Calculated properties

the study of adsorption in BEEF-vdW (on RPBE's structures) gives the (0 1 0) facet of orthorhombic intermetallic Cu3Sn [Cmcm] a BEEF-vdW ensemble spread in ΔE_ads(COOH) of 0.18 eV, a BEEF-vdW error estimate for the adsorption energy of COOH relative to that of HCOO of 0.13 eV and a BEEF-vdW ensemble spread in ΔE_ads(HCOO) of 0.21 eV.
HSE predicts that Ba2Gd2O5 [P4mm] has a calculated direct band gap of 3.90 eV.
r²SCAN gives Mn4Co5Zn [P4/mmm] a bulk modulus B_0 of 188 GPa.
r2SCAN+rVV10 predicts that the (11-21) facet of hexagonal tantalum chromium silicide Ta2Cr3Si [P63/mmc] (NSP calculation) has a γ_surf of 3.7 J/m^2.
HSE predicts that monoclinic ordered AgTe1.5S0.5 [P21/c] has a calculated E_gap of 0.9 eV.
r2SCAN+rVV10 predicts that hexagonal intermetallic PtTl [P6/mmm] has a calculated E_gap of 0.0 eV.
GGA-PBEsol gives monoclinic strontium magnesium rhodium phosphide Sr7Mg16RhP16 [Cm] (remark: the magnetic order is undecided) a highest magnetic moment on any atom of 0.26 Bohr magnetons, a magnetization of 0.01 T, a magnitude of the spin polarization at the Fermi level of 46 % and an energy advantage of parallel spin alignment over the best alternative arrangement of 1 meV per magnetic atom.
GGA-PBEsol predicts that tetragonal platinum lead silicide Pt5PbSi [P4/mmm] has a shear modulus of elasticity of 64 GPa and a Young's modulus (Y) of 173 GPa.
HSE gives cubic distrontium silicide a net magnetic moment μ of 0.0 μB/atom.
r²SCAN predicts that Ca3SbN [Pm-3m] has a V/N of 23 Å3/atom. Experiment gives it a volume of 22.87 Å³/atom (diffraction).
a search for surface states (r2SCAN+rVV10) predicts that cubic aluminium antimonide (face: (1 1 0), atoms: as cut) has a calculated portion of the bandgap spanned by surface states of 0.82 eV, a calculated energy by which filled surface states extend into the bandgap of 0.10 eV and a calculated extent of unoccupied surface states into the band gap of 0.72 eV.
r2SCAN+rVV10 gives Zn5TeSe4 [I-4] a V/N of 23 Å3/atom.
HSE predicts that weberite-type TaLa3O7 has a calculated E_gap of 5.0 eV. Experimentally, TaLa3O7 (Cmcm) has a band gap of 4.6 eV (orthorhombic weberite).
r²SCAN predicts that the (1 0 0) facet of tetragonal tantalum iron silicide Ta4Fe4Si7 [I4/mmm] has a ΔE_O* (r2SCAN) of -1.953 eV.
r²SCAN predicts that Sr11Sb10 [Immm] has a net magnetic moment μ of 0.0 μB/atom.
r2SCAN+rVV10 gives orthorhombic calcium pyroantimonate [Imma] a mass density of 5.21 g/cc, an energy relative to the most stable decomposition products of -88 meV per atom and a cohesive energy of the solid of 5.15 eV/atom.
the study of a defect (r2SCAN, against HSE06's band edges) predicts that Co on Ge's site in Ge3N4 [P31c] has an E_form (mid-gap Fermi level, growth conditions favoring the defect) of 2.63 eV.
r²SCAN predicts that orthorhombic intermetallic Sc6Ru5Sn [Immm] has a shear modulus of elasticity of 64 GPa and a Young's modulus (Y) of 166 GPa.
r2SCAN+rVV10 predicts that rhombohedral ordered GeTe0.875Se0.125 [R3m] has a net magnetic moment μ of 0.0 μB/atom.
r²SCAN predicts that BaAl2Ge2 [Pnma] has a bulk modulus B_0 of 58 GPa.
r2SCAN+rVV10 gives La3YO6 [R-3] a degree of elongation of the equilibrium particle shape of 1, a flatness of the minimum-surface-energy crystal shape of 1.05, a Wulff area fraction of the main facet family of 37 %, a weighted surface energy of the Wulff shape of 1.17 J/m^2, a formation energy E_f of 5 nm NPs of -3.602 eV/atom and an equilibrium morphology sphericity of 0.936.
r²SCAN gives the (1 1 4) facet of tetragonal Mg16OTe8S7 [I-4] a γ_surf of 0.5 J/m^2.
r2SCAN+rVV10 predicts that triclinic silver mercury tin selenide Ag4Hg3Sn2Se9 [P1] has a formation energy per atom of -0.2 eV/atom.
r2SCAN+rVV10 gives KGe3As3 [Pbam] a bulk modulus B_0 of 28 GPa.
r2SCAN+rVV10 gives the (10-17) facet of rhombohedral indium bismuth telluride In2BiTe [R-3m] a γ_surf of 0.5 J/m^2.
r²SCAN predicts that Na2ZrTe3 [C2/m] has a clamped-ion permittivity ε_∞ computed with the r2SCAN functional of 8.73.
r²SCAN gives LiIrIn2 [Fm-3m] a formation energy per atom of -0.4 eV/atom.
r²SCAN gives B33 NiZr a degree of elongation of the equilibrium particle shape of 1.11, a flatness of the minimum-surface-energy crystal shape of 1.003, a Wulff area fraction of the main facet family of 45 %, a weighted surface energy of the Wulff shape of 1.87 J/m^2, a formation energy E_f of 5 nm NPs of -0.206 eV/atom and an equilibrium morphology sphericity of 0.93.
r²SCAN predicts that cubic magnesium iridium antimonide MgIrSb [F-43m] has a bulk modulus B_0 of 122 GPa.
r²SCAN gives trigonal iron germanide Fe5Ge [P-3m1] a net magnetic moment μ of 2.1 μB/atom.
r²SCAN gives the (0 1 1) facet of triclinic CuPbAsO4 [P-1] an ionization potential of 4.9 eV.
DD-r2SCANH with spin-orbit coupling gives monoclinic thallous molybdate [C2] a calculated E_gap of 4.5 eV.